According to PBEsol+SOC, A15 V$_3$Co has an electronic DOS in a window of about ±0.2 eV centered on the Fermi energy of 0.811 states/eV per atom.
At the r2SCAN level, TiAu4 [I4/m] (+2.4% biaxial strain in the (110) plane, other dimensions held) shows a strain energy per atom of 19.72 meV per atom and a direction-averaged in-plane stress σ$_{ip}$ (positive for tension) of 7.203 GPa.
At the PET-MAD-S 1.6 (machine-learned potential) level, AgAuCuNbTe$_4$ [#16] shows a lowest zone-centre optic mode frequency (negative when imaginary) of 37.11 cm^-1.
At the PET-OMat-S (machine-learned potential) level, rutile-type ZrO$_2$ (at 6 GPa) shows a lowest zone-centre optic mode frequency (negative when imaginary) of 36.31 cm^-1, a mean phonon thermal conductivity κ$_{ph}$ at a temperature of 300 K of 16.20 W/(m·K), a phonon thermal conductivity perpendicular to the c-axis at 300 K of 14.30 W/(m·K), a lattice thermal conductivity κ$_L$ along c at 300 K of 20.02 W/(m·K) and an average lattice thermal conductivity of the isotopically pure crystal at 300 K of 16.41 W/(m·K). In the lab, ZrO2 (phase not stated) at ambient pressure shows a thermal conductivity of 2.09 W/(m K) (ceramic, 293 K, 3-10% porosity) and a thermal conductivity of 0.0195 W/(cm K) (ceramic, 298 K).
According to SevenNet-0 (machine-learned potential), YMnCo$_4$ [#216] has a formation energy from the elements of -0.1 eV per atom.
At the PBEsol level, wurtzite MgTe [#186] (-2% uniaxial strain parallel to [11-20]) (remark: without LO-TO splitting) shows a highest phonon wavenumber at q = 0 (without LO–TO splitting) of 264 cm^-1.
At the r2SCAN level, LaYCu$_2$In$_6$ [#38] shows an atomic volume of 23 Å3/atom.
At the r2SCAN level, ScIrGa2 [Cmcm] (-1.5% uniaxial strain along [010]) shows a unit cell dimension a of 4.201 Å, a b of 9.493 Å, a cell parameter along the c axis of 6.675 Å, a volumetric mass density of 9.396 g/cm³, a nearest-neighbor distance averaged over all atoms of 2.581 Å and a d$_{min}$(Ga–first shell) of 2.534 Å.
According to PBEsol, TiRhPtIn [#119] has a lowest zone-centre optic mode frequency (negative when imaginary) of 119.2 cm^-1, a phonon resistivity ρ$_{ph}$ perpendicular to c at T = 300 K of 57.28 micro-ohm cm, a phonon-limited resistivity along the c axis at 300 K of 14.49 micro-ohm cm, a λ of 0.175 and an electron MFP at 300 K of 14.37 nm.
According to B1WC, In$_3$Al$_3$P$_2$Sb$_4$ [#156] has a calculated lowest direct bandgap of 0.376 eV.
At the r2SCAN level, Ti$_2$CuGe [#123] ((001) in-plane biaxial strain of +1%) shows a lowest zone-centre optic mode frequency (negative when imaginary) of 111.2 cm^-1.
According to r2SCAN, Ga$_2$Se$_2$Te [#109] (-0.5% uniaxial strain parallel to [001]) has a unit cell dimension a of 7.348 Å, a cell parameter along the c axis of 10.77 Å, a volumetric mass density of 4.854 g/cm³, a nearest-neighbor distance averaged over all atoms of 2.451 Å, a d$_{min}$(Se–first shell) of 2.422 Å and a maximum distance from Se to its first-shell neighbors of 2.474 Å. In experiments on unstrained Ga2Se2Te (I41md), a = 7.261, c = 10.72 Å (diffraction).
At the LDA level, ZrOHI [R-3m] (at 8 GPa) shows a calculated band gap of 2.2 eV.
At the r2SCAN level, SnGe$_4$C [#44] (at 3 GPa) shows a calculated band gap of 0.0 eV.
At the CAM-B3LYP level, Ca$_2$MgO$_3$ [#71] (at 4.5 GPa) shows a calculated lowest direct bandgap of 9.417 eV.
At the PET-OMat-S+D3(BJ) (machine-learned potential) level, ordered SnPtS$_3$Te$_{0.5}$Se$_{0.5}$ [#8] (remark: doubtful: it relaxed to a cell whose proportions differ from the given one's by over 8%) shows a formation energy from the elements of -0.5 eV per atom.
At the HSE06 level, W4Mo3 [R-3m] shows a calculated band gap of 0.0 eV.
According to HSEsol, MoCoRh$_5$Ge [#47] has a calculated band gap of 0.0 eV.
According to PBEsol, Sr2ZnTe2F2 [P-4m2] (+3.6% biaxial strain in the (100) plane) has an atomic volume of 25 Å3/atom.
At the PET-OMAD-S (machine-learned potential) level, Sr$_2$HgGe [#225] shows a formation energy from the elements of -0.6 eV per atom.
According to HSE06, Mg2CdZnO4 [R3m] (+1% uniaxial strain along [0001]) has a calculated lowest direct bandgap of 3.003 eV.
According to PET-OMAD-S (machine-learned potential), ordered CaSe$_{0.5}$Te$_{0.5}$ [#187] (remark: without LO-TO splitting) has a highest phonon wavenumber at q = 0 (without LO–TO splitting) of 224 cm^-1.
According to r2SCAN, Mg2Zn3CdSe2Te4 [C2] (remark: without LO-TO splitting) has a highest phonon wavenumber at q = 0 (without LO–TO splitting) of 285 cm^-1.
According to rVV10, AgGaTe$_2$ [#156] (keeping the InGaTe$_2$ lattice) has an electronic DOS in a window of about ±0.2 eV centered on the Fermi energy of 0.862 states/eV per atom.